Formula	Space group	lab value	Theory	Result
1T-ZrS2	-	a = 3.66, c = 5.85 Å (C6 (CdI2 type), 298 K)	LAK	lattice constant a 3.736 Å; lattice constant c 6.006 Å
orthorhombic perovskite ScNdO3	-	a = 5.776, b = 8.003, c = 5.576 Å (orthorhombic perovskite, Pnma setting, powder X-ray diffraction, on the paper's own axes)	B3LYP	lattice constant a 5.841 Å; lattice constant b 8.090 Å; lattice constant c 5.614 Å
ceria (CeO2)	Fm-3m	a = 5.41 Å (fluorite, X-ray diffraction)	MS2	lattice constant a 5.413 Å
Ba2GaSe4	P21/c	a = 13.239, b = 6.431, c = 20.643 Å (single crystal, single-crystal X-ray diffraction, on the paper's own axes)	r2SCAN+D3	lattice constant a 13.226 Å; lattice constant b 6.439 Å; lattice constant c 20.654 Å; cell angle β 104.39 degrees